First-principles data

[PBEsol] Os [P63/mmc], +2% uniaxial strain along [11-20], other dimensions held: lowest optical phonon frequency at Γ (imaginary shown as negative) = 162.9 1/cm
[EAM (force field)] hexagonal close-packed Mg: Voigt–Reuss–Hill shear modulus = 15.43 GPa, Hill-averaged Young's modulus = 40.43 GPa, elastic constant C11 = 56.24 GPa, elastic constant C12 = 28.76 GPa, elastic constant C13 = 20.13 GPa, elastic constant C33 = 69.40 GPa [lab value: shear modulus 16.5 GPa (298 K), Young's modulus 44 GPa (tensile), C11 59.7 GPa (experimental value quoted from the AIP Handbook), C12 25.61 GPa (hcp, single crystal, 300 K), C13 20.8 GPa (single crystal, 298 K, adiabatic), C33 61.7 GPa (hexagonal, single crystal, 293 K, ultrasonic)]
[PBEsol] InCaRbP₂ [#115], -2.4% biaxial strain in the (001) plane: strain energy = 8.459 meV atom⁻¹, mean biaxial stress (tension positive) = -1.726 GPa
[GFN1-xTB (tight binding)] TiS2 [I-42d], at 1.5 GPa (remark: doubtful: it relaxed to a cell whose proportions differ from the given one's by over 8%): directional harmonic mean hole mass ⟨1/mh*⟩⁻¹ = 2.565 m_e
[SevenNet-l3i5 (machine-learned potential)] LiInO [#111]: atomic volume = 17.5 Å³/atom
[WC] Pt₂Ir₂GeSi₃ [#6]: N(E) within ~0.2 eV of EF = 0.154 states/eV per atom
[LDA] GaVGe2 [R3m]: formation enthalpy = 0.17 eV/atom
[LDA] InBN2 [P3m1]: calculated minimum direct energy gap = 0.804 eV
[SevenNet-0 (machine-learned potential)] AgLi₂F₆ [#65]: atomic volume = 12.0 Å³/atom
[HSEsol] MnCr2O4 [I41md], +1.5% biaxial strain in the (100) plane: calculated minimum direct energy gap = 3.833 eV, largest single-site spin moment (m_max) = 4.467 μB [lab value: unstrained MnCr2O4 (Fd-3m): band gap 2.5 eV (single crystal, 10 K, optical conductivity onset from reflectivity)]
[AM05] layered TiLiO₂, on the lattice of LiMoO2: N(E) within ~0.2 eV of EF = 0.305 states/eV per atom, average Fermi velocity = 4.794 10⁵ m/s
[PBEsol] Al₅InSb₆ [#21], +2.4% uniaxial strain along [100]: first-shell Al bond distance (max.) = 2.693 Å, mean transverse normal strain = -0.779 %